Compound & Space group & System & observed & Method & Remark & Result \\
\hline
TaAg3S3Te & R3m & - & - & r2SCAN & - & computed smallest valence-to-conduction band gap at the same k-point 2.355 eV \\
Li3NbO4 & C2/m & - & - & HSE06 & - & computed band gap 4.0 eV \\
RhTa4 & I4/m & - & - & SevenNet-l3i5 (machine-learned potential) & doubtful: it relaxed to a cell whose proportions differ from the given one's by over 8% & lowest Γ-point phonon frequency excluding acoustic modes (imaginary reported as negative) 77.90 cm⁻¹ \\
Cu2Ta & I4/mmm & - & - & optB88-vdW & - & volume 14 Å³/atom \\
Mg2Cd2STe3 & P3m1 & - & - & r2SCAN & - & hole conductivity effective mass (directional harmonic mean) 0.364 m0 \\
NaHF2 & R-3m & - & volume = 11.98 Å³/atom (diffraction) & LDA & - & volume 11 Å³/atom \\
RuW3 & Pm-3n & - & - & PBEsol & - & bulk modulus K 327 GPa \\
AlRu2 & P-3m1 & in the unit cell of Cu2Al & - & r2SCAN & - & computed band gap 0.0 eV \\
TaPd2Ni & P4/mmm & -3.6% biaxial strain in the (001) plane & - & r2SCAN & without LO-TO splitting & highest-frequency Γ mode without LO–TO splitting 262 cm⁻¹ \\
VTiHfN3 & P3m1 & - & - & HISS & - & lowest Γ-point phonon frequency excluding acoustic modes (imaginary reported as negative) 121.7 cm⁻¹ \\
SnSi2 & Imma & at 2 GPa & - & r2SCAN & - & maximum distance from Sn to its first-shell neighbors 2.737 Å; relative change in volume ΔV/V0 -2.551 % \\
Al2Ga3InP4As2 & Cm & - & - & PBEsol & - & theoretical Vickers hardness (Hv, empirical model) 6.484 GPa; polycrystalline longitudinal elastic wave velocity vl 5.694 km s⁻¹; transverse sound velocity vt of the polycrystalline aggregate 3.227 km s⁻¹; θD^el 382.0 K \\
CaLa2Cu & R-3m & - & - & PET-OMat-S (machine-learned potential) & - & volume 33 Å³/atom \\
Mg2ZnAs2 & P3m1 & -0.75% biaxial strain in the (0001) plane & - & r2SCAN & - & strain along the (0001) plane normal 0.433 % \\
NaBaAgSnS4 & I-4 & at 1 GPa & - & DD-PBE0+SOC & - & computed smallest valence-to-conduction band gap at the same k-point 3.024 eV \\
CdNaP & P4/nmm & - & - & LDA & doubtful: the gap is so narrow that the bands may be inverted & electron effective mass 0.04 m0 \\
SnIrNiTi & I-4m2 & - & - & HISS & - & magnetic moment per atom 0.2 μ_B/atom \\
Ta2V3Re & R-3m & - & - & HSE06 & - & elastic constant C33 418.3 GPa; elastic constant C44 124.9 GPa; Voigt-Reuss-Hill Poisson ratio ν_VRH 0.306; polycrystalline longitudinal elastic wave velocity vl 5.615 km s⁻¹; transverse sound velocity vt of the polycrystalline aggregate 2.970 km s⁻¹; θD^el 399.7 K \\
Sn2GeSi & Cm & - & - & PET-MAD-S 1.6 (machine-learned potential) & - & bulk modulus K 58 GPa \\
Mo2HfO8 & P-3m1 & (0001) biaxial strain, ε = -2.4% & - & HSE06+D3 & doubtful: two programs disagree under rVV10 & lattice parameter c 6.388 Å; strain along the (0001) plane normal 4.535 % \\
RbSiH2 & C2 & - & - & PBEsol & - & electron effective mass 0.49 m0 \\
Hf3S5Te & P3m1 & - & - & r2SCAN+rVV10 & - & lowest Γ-point phonon frequency excluding acoustic modes (imaginary reported as negative) 18.19 cm⁻¹ \\
Ga4N3Sb & Pm & - & - & HSE06 & without LO-TO splitting & highest-frequency Γ mode without LO–TO splitting 749 cm⁻¹ \\
Cd3MgSeS3 & Amm2 & - & - & GLLB-SC & - & hole conductivity effective mass (directional harmonic mean) 0.439 m0 \\
Mn2IrIn & F-43m & - & - & AM05 & not the ground state & volume 15 Å³/atom \\
Au2PtCuLa2Ge4 & C222 & - & - & r2SCAN & - & calculated density 10.20 g/cm³; nearest-neighbor distance averaged over all atoms 2.693 Å; cell length a 6.208 Å; b 10.35 Å; lattice parameter c 6.188 Å; average distance between Cu and its 4 nearest neighbours 2.546 Å \\
AgAlGeS4 & I-4 & - & - & r2SCAN & - & electron effective mass 0.31 m0 \\
TiO2(B) & C2/m & - & TiO2 (P42/mnm): volume = 10.38 Å³/atom (diffraction) & MACE-MPA-0 (machine-learned potential) & - & volume 12 Å³/atom \\
RuTiAl & I4mm & - & - & PBEsol & - & electronic density of states near the Fermi level (within about 0.2 eV) 1.026 states/eV per atom; Fermi-surface average of vF 1.894 10⁵ m/s; spin polarization around the Fermi energy -6.06 %; GH 78.77 GPa; VRH Young's modulus 205.5 GPa; elastic constant C11 278.0 GPa \\
SnW2SeS4Te & Cm & - & - & rVV10 & - & volume 23 Å³/atom \\
CaLaAg4 & Imm2 & - & - & r2SCAN & - & lowest Γ-point phonon frequency excluding acoustic modes (imaginary reported as negative) 60.21 cm⁻¹ \\
TiZrBe4 & Immm & (001) biaxial strain, ε = +0.5% & - & PBEsol & - & lowest Γ-point phonon frequency excluding acoustic modes (imaginary reported as negative) 84.81 cm⁻¹ \\